Task: estimate the RPBE result for BaSb2O6 in P-31m.
Answer: effective mass of electrons 0.45 mₑ

Task: estimate the r2SCAN result for AlGa2In3P6 in Cm (under uniaxial strain of +2% in the [100] direction).
Answer: reciprocal of the direction-averaged inverse hole effective mass 0.233 mₑ, elastic strain energy 3.650 meV per atom and σ (uniaxial, tension positive) 2.615 GPa

Q: What does GFN1-xTB (tight binding) give for zinc blende indium phosphide (biaxial ε_∥ = +1%, (001) plane)?
A: The mean atomic volume is 27 Å³/atom.
Measurements on unstrained InP (F-43m) find a volume of 25.03 Å³/atom (diffraction).

Q: What does LDA give for In4S5Se in C2 (under uniaxial strain of +1% in the [100] direction)?
A: The elastic strain energy is 0.494 meV per atom and the σ (uniaxial, tension positive) is 0.718 GPa.